trigonal Ba1 O6 W2 in P-31m, trigonal; PET-OMAD-S (machine-learned potential) (remark: without LO-TO splitting); highest phonon wavenumber at q = 0 (without LO–TO splitting) 646 cm^-1
orthorhombic Ba4 Bi1 I5 in Immm, orthorhombic, +3.38% shear strain between [010] and [001]; GW (G0W0 from r2SCAN); calculated energy band gap 2.47 eV
tetragonal Ge1 W1 in P4/nmm, tetragonal; DFT (r2SCAN); bulk modulus B_0 215 GPa
trigonal Mg4 O9 Ta2 in P-3, trigonal; HSE06@PBE; calculated direct band gap 2.634 eV
rhombohedral Ga1 In4 P1 Sb4 in R3m, rhombohedral; DFT (r2SCAN); bulk modulus B_0 47 GPa
tetragonal Hf4 N4 Zr1 in I4/m, tetragonal, -1.5% biaxial strain in the (001) plane; PET-MAD-S 1.6 (machine-learned potential); atomic volume 12.7 Å^3/atom
monoclinic Au4 Cu5 Ta1 in C2/m, monoclinic; SevenNet-0 (machine-learned potential); atomic volume 15.1 Å^3/atom
LiCd2GaS4 in I-4; mBEEF; electron band mass 0.26 m_e
triclinic Ir2 Rh1 Se8 in P-1, triclinic; vdW-DF-C09; electronic DOS in a window of about ±0.4 eV centered on the Fermi energy 0.361 states/eV per atom
orthorhombic As1 Au2 Cs4 P1 in Amm2, orthorhombic; hybrid DFT (HSE06); calculated direct band gap 1.508 eV; directionally averaged hole effective mass (harmonic mean) 0.910 m_e
AlN in Fm-3m, +1.5% uniaxial strain along [001]; hybrid DFT (HSE06); atomic volume 8.2 Å^3/atom; vs observed: unstrained AlN (P63mc): volume 10.43 Å³/atom (diffraction)
tetragonal Li1 O2 Y1 in P4/nmm, tetragonal; rev-vdW-DF2; bulk modulus B_0 117 GPa